FeRu3Zn2Pb2 [I4mm]
functional: MACE-MPA-0 (machine-learned potential)
formation energy: 0.3 eV/atom

cesium silicofluoride (Cs2SiF6) [Fm-3m], uniaxially strained by -2% along [111]
functional: PET-MAD-S 1.6 (machine-learned potential)
volume: 19 Å³/atom
experiment: unstrained Cs2SiF6 (Fm-3m): volume = 19.52 Å³/atom (diffraction)

In2Ga3AlSb6 [Pmm2]
functional: PET-MAD-S 1.6 (machine-learned potential)
bulk modulus: 46 GPa

cubic SrTiO3 [Pm-3m]
functional: PBEsol
volume: 12 Å³/atom
experiment: volume = 11.85 Å³/atom (diffraction)